{"compound": "ZnSb2", "space_group": "I4122", "method": "PET-OMat-S (machine-learned potential)", "remark": "without LO-TO splitting", "top zone-centre optical mode [cm-1]": 153}
{"compound": "Ti4Ru3Al", "space_group": "Pmmm", "method": "PET-OMat-S (machine-learned potential)", "remark": "without LO-TO splitting", "top zone-centre optical mode [cm-1]": 402}
{"compound": "CuAl2-type In2Cu", "space_group": "I4/mcm", "method": "MACE-MPA-0 (machine-learned potential)", "remark": "without LO-TO splitting", "top zone-centre optical mode [cm-1]": 152}
{"compound": "MnCo", "space_group": "Pmma", "method": "GGA-PBEsol", "remark": "without LO-TO splitting", "top zone-centre optical mode [cm-1]": 322}
{"compound": "MgLa2HfO6", "space_group": "R-3", "method": "PET-OMAD-S+D3(BJ) (machine-learned potential)", "remark": "without LO-TO splitting", "top zone-centre optical mode [cm-1]": 684}
{"compound": "ThSi2-type YSi2", "space_group": "I41/amd", "system": "-1.5% uniaxial strain along [100]", "method": "HSE", "remark": "without LO-TO splitting", "top zone-centre optical mode [cm-1]": 446}
{"compound": "Sr2Au", "space_group": "I4/mmm", "method": "HSE", "remark": "without LO-TO splitting", "top zone-centre optical mode [cm-1]": 124}
{"compound": "Mg2YIr2", "space_group": "I4/mmm", "method": "GGA-PBEsol", "remark": "without LO-TO splitting", "top zone-centre optical mode [cm-1]": 354}
{"compound": "CdSnAs2", "space_group": "P-4m2", "method": "r²SCAN", "remark": "without LO-TO splitting", "top zone-centre optical mode [cm-1]": 224}
{"compound": "Pd3AgCu2", "space_group": "P-3m1", "method": "EAM (force field)", "remark": "without LO-TO splitting", "top zone-centre optical mode [cm-1]": 234}
{"compound": "AlB2", "space_group": "P6/mmm", "system": "-1.2% uniaxial strain along [11-20]", "method": "r²SCAN", "remark": "without LO-TO splitting", "top zone-centre optical mode [cm-1]": 1035, "lab value": "unstrained AlB2 (hexagonal AlB2-type, P6/mmm): highest zone-centre phonon 980 cm⁻¹ (Raman scattering)"}
{"compound": "Ba2ZrTiO6", "space_group": "Fm-3m", "system": "ε_[111] = +0.75%, uniaxial", "method": "GGA-PBEsol", "remark": "without LO-TO splitting", "top zone-centre optical mode [cm-1]": 774}
{"compound": "PtSBr2", "space_group": "P21/m", "system": "+1% biaxial strain in the (100) plane", "method": "LDA", "remark": "without LO-TO splitting", "top zone-centre optical mode [cm-1]": 382}
{"compound": "Fr2KBiH2F4", "space_group": "I4/mmm", "method": "HSE", "remark": "without LO-TO splitting", "top zone-centre optical mode [cm-1]": 1232}
{"compound": "CuBC4N4", "space_group": "P-43m", "system": "biaxial ε_∥ = -2.4%, (111) plane", "method": "r2SCAN+D3(BJ)", "remark": "without LO-TO splitting", "top zone-centre optical mode [cm-1]": 2328}
{"compound": "MgZnSeTe", "space_group": "R3m", "system": "biaxial ε_∥ = +1.6%, (0001) plane", "method": "GGA-PBEsol", "remark": "without LO-TO splitting", "top zone-centre optical mode [cm-1]": 262}